Formula	Symmetry	Case	Method	Remark	Result	expt.
MoZrN2	P-3m1, #164	-2% uniaxial strain parallel to [1-100]	DFT (PBE)	-	cell volume per atom 11.1 Å3/atom	-
hexagonal close-packed elemental ruthenium	-	under biaxial strain of +3% in the (10-10) plane	GFN1-xTB (tight binding)	without LO-TO splitting	maximum zone-center phonon frequency (no LO-TO splitting) 141 cm^-1	-
CuCr2S4	P2/m	-	DFT (PBEsol)	-	density of states within about 0.2 eV of the Fermi energy 0.499 states/eV per atom; DOS spin polarization near EF 84.85 %; largest single-site spin moment (m_max) 2.595 Bohr magnetons; energy relative to the Fd-3m phase 86.21 meV per atom	-
ordered Mg0.25Zn0.75O	R3m, #160	under biaxial strain of -1% in the (10-10) plane	DFT (PBE)	-	mh* (harmonic average over directions) 0.583 m_0; strain energy 1.553 meV per atom; average in-plane stress (tensile positive) -1.861 GPa	-
MnRuO4	Pmmm, #47	-	r2SCAN meta-GGA	-	magnetization M 0.02 Bohr magnetons per atom	-
nickel tungsten oxide	P2/c, #13	FM state	r2SCAN meta-GGA	-	lattice parameter a 4.586 angstrom; lattice constant b 5.663 angstrom; lattice parameter c 4.919 angstrom; crystallographic density Dx 7.968 g cm⁻³; ⟨dNN⟩ 1.883 angstrom; β angle of the conventional unit cell 90.06 °	NiWO4 (P2/c): a = 4.6, b = 5.666, c = 4.912 Å (powder X-ray diffraction, on the paper's own axes)
VHfCSi	R3m, #160	-	revTPSS	-	cell volume per atom 13.4 Å3/atom	-
lanthanum yttriate	P3m1, #156	under biaxial strain of -3.6% in the (11-20) plane	DFT (PBE)	-	softest optical mode frequency at q = 0 (negative if unstable) 121.0 cm^-1; one-third of the trace of the high-frequency dielectric tensor 4.685; static refractive index n(0) averaged over directions 2.164	-
Fe3Mo5Zr4	C2/m, #12	-	PET-OMat-S (machine-learned potential)	-	ΔHf -0.12 eV atom⁻¹	-
Sn5CdS6	Pm, #6	under biaxial strain of +1.5% in the (010) plane	r²SCAN+rVV10	-	average electron effective mass 0.34 m_0	-
InAu2	Amm2, #38	under biaxial strain of -1.5% in the (001) plane	optB88-vdW	-	density of states within about 0.2 eV of the Fermi energy 0.261 states/eV per atom	-
Sr3Ni2O5	Immm	-2.4% biaxial strain in the (100) plane	DFT (PBE)	-	largest single-site spin moment (m_max) 0.127 Bohr magnetons; strain energy 13.85 meV per atom; average in-plane stress (tensile positive) -6.864 GPa	-
NiFe2CrTi4	R3m, #160	-	SevenNet-0 (machine-learned potential)	-	ΔHf -0.40 eV atom⁻¹	-
CuSmBiO4	I4mm, #107	-	MACE-MPA-0 (machine-learned potential)	-	bulk elastic modulus 99 GPa	-
GaIn2P2As	P3m1, #156	-	GFN1-xTB (tight binding)	-	cell volume per atom 25.2 Å3/atom	-
hafnium germanate	Cmmm, #65	+1.5% [010] uniaxial strain, lateral dimensions fixed	MACE-MPA-0 (machine-learned potential)	-	strain energy 3.248 meV per atom; σ (uniaxial, tension positive) 6.074 GPa	-
dipotassium tetrachloroplatinate	P4/mmm, #123	-	DFT (PBEsol)	-	ΔHf -1.39 eV atom⁻¹	formation enthalpy = -1068 kJ/mol, or -1.581 eV/atom (298 K)
AuAg2Bi2	Cmce	-	RPBE	-	density of states within about 0.2 eV of the Fermi energy 0.434 states/eV per atom	-
Ni2PtCoSi4	Pm, #6	under biaxial strain of -1% in the (001) plane	GFN1-xTB (tight binding)	doubtful: it relaxed to a cell whose proportions differ from the given one's by over 8%	cell volume per atom 13.8 Å3/atom	-
white tin (elemental tin)	-	-	DFT (PBE)	without LO-TO splitting	maximum zone-center phonon frequency (no LO-TO splitting) 116 cm^-1	highest zone-centre phonon = 132.5 cm⁻¹ (β-Sn, Γ5 mode, neutron scattering)
NiFeCa3O6	R-3c, #167	-	r2SCAN meta-GGA	-	largest single-site spin moment (m_max) 4.040 Bohr magnetons	-
HgNi3C	Pm-3m, #221	-	r2SCAN meta-GGA	-	cell volume per atom 11.4 Å3/atom	-
NbHf5N6	P-3m1, #164	-	DFT (PBE)	-	cell volume per atom 11.5 Å3/atom	-
SnZrS4	-	atomically thin sheet	AM05	-	ΔHf -0.87 eV atom⁻¹	-
cubic rubidium trifluorocadmate	-	+2.25% shear, axes [001] and [110]	GW (G₀W₀@PBE)	-	calculated E_gap 6.06 eV	-
ordered Mg0.25Cd0.25Zn0.5O	Cm, #8	under biaxial strain of -2% in the (001) plane	DFT (PBE)	-	lattice parameter a 12.02 angstrom; lattice constant b 3.304 angstrom; lattice parameter c 5.907 angstrom; crystallographic density Dx 5.242 g cm⁻³; ⟨dNN⟩ 2.007 angstrom; shortest Cd nearest-neighbour distance 2.166 angstrom	-
ordered HfS0.5Se1.5	P3m1, #156	+2.4% [11-20] uniaxial strain, lateral dimensions fixed	DFT-LDA	doubtful: the gap is so narrow that the bands may be inverted	average electron effective mass 0.45 m_0	-
VGaRb4F12	P-3m1, #164	+3% [0001] uniaxial strain, lateral dimensions fixed	DFT (PBE)	doubtful	mh* (harmonic average over directions) 6.409 m_0	-
PtCu2Al	R3m	-	EAM (force field)	without LO-TO splitting	maximum zone-center phonon frequency (no LO-TO splitting) 304 cm^-1	-
ordered Sr0.5Ca0.5RuO3	I-42m, #121	-	SevenNet-0 (machine-learned potential)	without LO-TO splitting	maximum zone-center phonon frequency (no LO-TO splitting) 552 cm^-1	-
gallium mononitride	-	atomically thin sheet	HSE06@PBE	-	calculated E_gap 3.41 eV	-
SnSi4	R3m	+2.4% biaxial strain in the (0001) plane	HSE06 hybrid DFT	-	calculated E_gap 0.68 eV	-